1. KV4O10 [Cmcm, #63]: PET-OMat, harmonic, on a structure that the potential relaxed and DFT didn't (remark: without LO-TO splitting) highest optical phonon frequency at Γ 1028 cm^-1
2. KEuSiS4 [P2_1, #4]: AM05 magnetic moment 0.86 μ_B/atom
3. CrB-type ZrPd: r2SCAN a 3.375 Å, b-axis lattice constant 10.418 Å, c 4.339 Å
4. Cs2CrO4 [Pnma, #62]: rev-vdW-DF2 ΔH_f -2.19 eV/atom; vs lab value: formation enthalpy -341.57 kcal/mol (298 K)
5. YGa [Cmcm, #63]: SCAN a 4.304 Å, b-axis lattice constant 10.857 Å, c 4.060 Å; vs lab value: a = 4.302, b = 10.86, c = 4.073 Å (diffraction, on the paper's own axes)
6. EuMnO3 [Pnma]: optB88-vdW V/N 11.2 Å³/atom; vs lab value: volume 11.67 Å³/atom (diffraction)
7. hexagonal HfB2: optB86b-vdW a 3.138 Å, c 3.483 Å; vs lab value: a = 3.142, c = 3.476 Å
8. CePO4 [P21/c]: PBE+D3 magnetic moment 0.17 μ_B/atom
9. La3Se4 [I-43d]: LAK ΔH_f -2.17 eV/atom; vs lab value: formation enthalpy -1340 kJ/mol (298 K)
10. chalcopyrite CuGaS2: PBEsol compression modulus 88 GPa; vs lab value: bulk modulus 96 GPa
11. antifluorite Mg2Ge [Fm-3m], on the r2SCAN structure: r2SCAN with independent particles and r2SCAN's gap clamped-ion dielectric permittivity ε(∞) 13.4; vs lab value: electronic permittivity 13.9
12. Rb2In2(Te4O10)(TeO3)2 [P-1, #2]: BEEF-vdW V/N 18.6 Å³/atom; vs lab value: volume 17.27 Å³/atom (298 K, diffraction)